Calculated properties

Calculations on cubic RhSc (Pm3̄m) (lattice fixed to that of YRh) with PET-OMat-S (machine-learned potential) yield a longitudinal speed of sound in a polycrystal of 4.146 km/s, a transverse speed of sound in a polycrystal of 2.365 km/s and an elastic Debye temperature of 287.2 K. Measurements on unstrained RhSc (CsCl type, Pm-3m) find a Debye temperature of 409 K (calorimetric, extrapolated to 0 K). With CHGNet 0.3.0 (machine-learned potential), we obtain for B2 cobalt monoaluminide a longitudinal speed of sound in a polycrystal of 6.312 km/s, a transverse speed of sound in a polycrystal of 3.012 km/s and an elastic Debye temperature of 445.3 K. Experiment gives CoAl (Pm-3m) a Debye temperature of 630 K (calorimetric, adiabatic low-temperature calorimetry). Calculations on rock-salt germanium(II) sulfide (Fm3̄m) with PBEsol yield a longitudinal speed of sound in a polycrystal of 5.618 km/s, a transverse speed of sound in a polycrystal of 3.438 km/s and an elastic Debye temperature of 423.4 K. Calculations on half-Heusler NiSbSc (F4̄3m) with PET-OMat-S (machine-learned potential) yield a longitudinal speed of sound in a polycrystal of 5.444 km/s, a transverse speed of sound in a polycrystal of 3.219 km/s and an elastic Debye temperature of 398.2 K. With PET-MAD-S 1.6 (machine-learned potential), we obtain for cubic cupric selenide (F4̄3m) a longitudinal speed of sound in a polycrystal of 4.188 km/s, a transverse speed of sound in a polycrystal of 1.692 km/s and an elastic Debye temperature of 210.0 K. Calculations on GaSb (F-43m) (on the lattice of InSb) with PET-MAD-S 1.6 (machine-learned potential) yield a longitudinal speed of sound in a polycrystal of 3.567 km/s, a transverse speed of sound in a polycrystal of 2.359 km/s and an elastic Debye temperature of 235.0 K. Measurements on unstrained GaSb (cubic, F-43m) find a Debye temperature of 269 K (300 K). Calculations on TaNbW2 (F-43m) with SevenNet-0 (machine-learned potential) yield a longitudinal speed of sound in a polycrystal of 4.593 km/s, a transverse speed of sound in a polycrystal of 1.617 km/s and an elastic Debye temperature of 212.6 K. Calculations on Sc3InN4 (Pm-3m) with PET-OMAD-S (machine-learned potential) yield a longitudinal speed of sound in a polycrystal of 8.314 km/s, a transverse speed of sound in a polycrystal of 4.987 km/s and an elastic Debye temperature of 727.0 K. Calculations on CuAu-ordered GaInSb₂ with LDA (remark: doubtful: the k-mesh, or the interpolation on it, may be too coarse) yield a longitudinal speed of sound in a polycrystal of 3.771 km/s, a transverse speed of sound in a polycrystal of 2.030 km/s and an elastic Debye temperature of 215.5 K. With SevenNet-l3i5 (machine-learned potential), we obtain for cubic Hf₃N₄Nb (Pm3̄m) (lattice fixed to that of Ti₃NbN₄) a longitudinal speed of sound in a polycrystal of 6.865 km/s, a transverse speed of sound in a polycrystal of 3.110 km/s and an elastic Debye temperature of 484.4 K. With PET-OMat-S (machine-learned potential), we obtain for Li2InBi (Fm-3m) (at 2 GPa) a longitudinal speed of sound in a polycrystal of 3.264 km/s, a transverse speed of sound in a polycrystal of 1.762 km/s and an elastic Debye temperature of 211.9 K. With PBE, we obtain for SnSi5Ge6 (C2) a longitudinal speed of sound in a polycrystal of 5.705 km/s, a transverse speed of sound in a polycrystal of 3.498 km/s and an elastic Debye temperature of 402.6 K. With PET-OMat-S (machine-learned potential), we obtain for AgS3 (Im-3m) a longitudinal speed of sound in a polycrystal of 4.582 km/s, a transverse speed of sound in a polycrystal of 2.432 km/s and an elastic Debye temperature of 311.9 K. With PET-OMAD-S (machine-learned potential), we obtain for CoSb3 (Im-3) a longitudinal speed of sound in a polycrystal of 4.634 km/s, a transverse speed of sound in a polycrystal of 2.760 km/s and an elastic Debye temperature of 321.3 K. In experiments on CoSb3 (Im-3), the longitudinal speed of sound is 4590 m/s (skutterudite), the transverse speed of sound is 2.8 km/s (skutterudite, 298 K, 95% dense) and the Debye temperature is 307 K (from the speed of sound). With SevenNet-0 (machine-learned potential), we obtain for NbWMo2 (Fm-3m) a longitudinal speed of sound in a polycrystal of 5.135 km/s, a transverse speed of sound in a polycrystal of 1.855 km/s and an elastic Debye temperature of 246.5 K. With PET-OMat-S (machine-learned potential), we obtain for cubic C₄SiTi₃ (P4̄3m) a longitudinal speed of sound in a polycrystal of 7.882 km/s, a transverse speed of sound in a polycrystal of 3.572 km/s and an elastic Debye temperature of 514.7 K.